Simulation summary

Q: What does DFT (LDA) give for In2B2AsP3 in P3m1, No. 156?
A: The volume is 17.2 Å³ per atom.

Q: What does DFT (r2SCAN) give for IrNi3 in Pm-3m, No. 221?
A: The volume is 11.4 Å³ per atom.

Task: estimate the DFT (r2SCAN) result for CdZnO2 in P63/mmc, No. 194.
Answer: volume 15.1 Å³ per atom

Task: estimate the hybrid DFT (HSE06) result for BaCaSbF in P4/nmm, No. 129.
Answer: volume 29.9 Å³ per atom

Task: estimate the DFT (r2SCAN) result for TiHfGa6 in P4/mmm.
Answer: volume 16.1 Å³ per atom

In experiments on unstrained HgTe (F-43m), the volume is 34.01 Å³/atom (diffraction).
Task: estimate the Stillinger-Weber (force field) result for zinc blende HgTe (-1% uniaxial strain along [111]).
Answer: volume 33.6 Å³ per atom

Q: What does PBEsol+D3(BJ) give for Au2Al2Se3S in Pm, No. 6 (remark: doubtful: it relaxed to a cell whose proportions differ from the given one's by over 8%)?
A: The volume is 21.9 Å³ per atom.

Q: What does r²SCAN+rVV10 give for Mg2SnZnO4 in Pmm2, No. 25?
A: The volume is 11.8 Å³ per atom.

Task: estimate the DFT (r2SCAN) result for ZrTiV2N2 in Pm.
Answer: volume 12.1 Å³ per atom

Q: What does mBEEF give for BaPtSnSi2 in I4mm, No. 107?
A: The volume is 21.8 Å³ per atom.

Q: What does MACE-MPA-0 (machine-learned potential) give for Cu2HgGeS2Te2 in Fmm2?
A: The volume is 25.1 Å³ per atom.

Task: estimate the MACE-MPA-0 (machine-learned potential) result for NaLiCoSnO4 in P2/m, No. 10.
Answer: volume 11.3 Å³ per atom

Q: What does r²SCAN+D3(BJ)-ATM+SOC give for Li2AcBSe3S in Cm, No. 8?
A: The volume is 20.8 Å³ per atom.

Task: estimate the DFT (PBEsol) result for TaMnIr2 in P4/mmm.
Answer: volume 14.1 Å³ per atom

Task: estimate the DFT (r2SCAN) result for Zn2SnO4 in Pbam.
Answer: volume 11.5 Å³ per atom

Experimentally, KCuSe (P63/mmc) has a volume of 24.06 Å³/atom (diffraction).
Task: estimate the DFT (PBEsol) result for KCuSe in P-6m2, No. 187.
Answer: volume 23.4 Å³ per atom

Q: What does N12 give for CaZnSi in I41md, No. 109?
A: The volume is 20.0 Å³ per atom.

Q: What does DFT (r2SCAN) give for MgZn2O3 in Cc, No. 9?
A: The volume is 11.8 Å³ per atom.

Experiment gives unstrained CrSi2 (P6422) a volume of 12.02 Å³/atom (diffraction).
Q: What does GAM give for CrSi2 in Fddd, No. 70 (+3% biaxial strain in the (001) plane)?
A: The volume is 11.5 Å³ per atom.

Task: estimate the DFT (PBEsol) result for Cs2AuI in R3m, No. 160.
Answer: volume 49.8 Å³ per atom

Q: What does HSE12s give for Na3HgF6 in R3, No. 146 (at 16 GPa)?
A: The volume is 11.3 Å³ per atom.

Task: estimate the EAM (force field) result for CoAl in P213.
Answer: volume 14.0 Å³ per atom

Task: estimate the MS2 result for Nb2In in I4/mmm, No. 139.
Answer: volume 19.0 Å³ per atom

Q: What does DFT (PBEsol) give for Ni2AgCuIn2 in P3m1, No. 156 (-1% biaxial strain in the (11-20) plane)?
A: The volume is 14.7 Å³ per atom.